Simulation summary

In3Al3Sb2As4 (P3m1) | DFT (r2SCAN) | volume: 27.8 Å³/atom
Mo3Co (Cmmm) | DFT (LDA) | volume: 13.7 Å³/atom
InLiSb (P-3m1) | PET-OMat-S (machine-learned potential) | volume: 28.7 Å³/atom
hexagonal Mg₃BN₃, -3% equibiaxial strain in (0001) | PET-OMat-S (machine-learned potential) | volume: 12.1 Å³/atom [experiment: unstrained Mg3BN3 (P63/mmc): volume = 12.46 Å³/atom (diffraction)]
Ga₂CdO₄ (Imma) | DFT (r2SCAN) | volume: 11.4 Å³/atom
SnSi₂C₃ (Imm2) | PET-OMAD-S (machine-learned potential) | volume: 12.0 Å³/atom
ZnLaPO (R-3m), [11-20] axis strained uniaxially by -1.5% | DFT (r2SCAN) | volume: 18.4 Å³/atom
Cu2CaGeSe4 (I-42m) | B3PW91 | volume: 24.6 Å³/atom
LiInO2 (I-42d) | r²SCAN+D3(BJ) | volume: 12.6 Å³/atom
MgScNO (P4/mmm), +1.2% uniaxial strain along [001] | DFT (r2SCAN) | volume: 10.7 Å³/atom
Zn₃Ag₂ (R-3m) | vdW-DF-C09 | volume: 14.8 Å³/atom
Cu₆ZrSc (P4/mmm) | PET-OMat-S (machine-learned potential) | volume: 15.0 Å³/atom